Calculated properties

KLaZr2O6 (#121) was studied in HSE06@PBE, where its computed E_gap equals 5.64 eV.
CrVS4 (#187) (+4.5% shear strain between [11-20] and [0001]) was studied in vdW-DF-C09, where its total magnetic moment per atom equals 0.06 μB per atom.
Within PBE+D3(BJ), cubic zinc sulfide (remark: doubtful: it includes the strain energy of another functional's geometry) is found to have an E_f of -0.91 eV/atom. Experimentally, it has a formation enthalpy of -205 kJ/mol (zincblende, 298 K).
Within LDA, ruthenium diselenide (#164) is found to have a volume per atom of 18.2 Å³/atom. Measurements on RuSe2 (Pa-3) find a volume of 17.42 Å³/atom (diffraction).